Simulation summary

Cd5Zn3S4Se4 (Cm, no. 8) was studied in DFT (PBEsol), where its theoretical energy gap equals 0.68 eV. Within PBEsol+D3(BJ), alpha-CsSnI3 is found to have a theoretical energy gap of 0.00 eV. Within PBE0@PBE, alpha-TeO2 (P4_12_12, no. 92) is found to have a theoretical energy gap of 4.68 eV. In the lab, it shows an optical gap of 3.75 eV (α). Within r2SCAN+rVV10, InS (C2/m, no. 12) (+1% isotropic strain within the (001) plane) is found to have a theoretical energy gap of 1.21 eV. When unstrained InS (orthorhombic, Pnnm) is measured, the band gap is 2.07 eV (4.2 K). Within HSE06@PBE, ordered Sn1.5Ge1.5N4 (C2, no. 5) (+0.5% [100] uniaxial strain) is found to have a theoretical energy gap of 1.80 eV. Within DFT (PBE), ordered W0.5Mo0.5N (P6_3/mmc, no. 194) (+0.75% [0001] uniaxial strain) is found to have a theoretical energy gap of 0.00 eV. Within DFT-LDA, AgBiNCl (R3m, no. 160) is found to have a theoretical energy gap of 0.63 eV. Within HSE06@PBE, ordered AlAs0.5Sb0.5 (P3m1, no. 156) (+2% biaxial strain in (0001), no Poisson relaxation) is found to have a theoretical energy gap of 0.75 eV. Within DFT (PBEsol), CsCdCl3 (R-3m, no. 166) (in the unit cell of CsMnCl3) is found to have a theoretical energy gap of 3.06 eV. Measurements on unstrained CsCdCl3 (P63/mmc) find an optical gap of 4.75 eV (optical absorption). Within DFT (PBE), CuBiS2 (Pnma) is found to have a theoretical energy gap of 0.48 eV. As measured, CuBiS2 (Pnma) has a band gap of 1.65 eV. ScGaO3 (P6_3/mmc, no. 194) (ε = +2% along [0001], all other strain components zero) was studied in DFT (PBEsol), where its theoretical energy gap equals 2.67 eV. NbOCl3 (P4_2/mnm, no. 136) (at 4.5 GPa) was studied in HSE06@PBE, where its theoretical energy gap equals 3.84 eV.